- CoGe (space group P213, #198), fixed CoSi cell: WC computed energy gap 0.0 eV; vs measured: unstrained CoGe (P213): band gap 0 eV (metallic, no gap)
- YScAlN3 (space group P3m1), +1.2% uniaxial strain along [1-100]: HSE06 computed energy gap 1.3 eV
- ZrPtNi2Si4 (space group Pm): LDA computed energy gap 0.0 eV
- ordered Ga0.5Al1.5O3 (space group R-3, #148), uniaxial strain ∥ [0001]: -3%: PBE0@PBE computed energy gap 7.5 eV; vs measured: Ga0.5Al1.5O3 (alloy, R-3c): band gap 7.88 eV (film, XPS energy-loss onset)
- Pd2Si (space group P63/mmc, #194), under 20 GPa: WC computed energy gap 0.0 eV; vs measured: Pd2Si (P-62m) at ambient pressure: band gap 0 eV (a metal, no gap)
- ordered K0.5Li0.5Te (space group P63/mmc, #194), under 2 GPa: GGA-PBE computed energy gap 0.0 eV
- RbAgF3 (space group Pm-3m, #221), uniaxial strain ∥ [111]: +0.5%: r²SCAN computed energy gap 0.0 eV
- KLaTi2O6 (space group P4/mmm, #123): r²SCAN computed energy gap 2.3 eV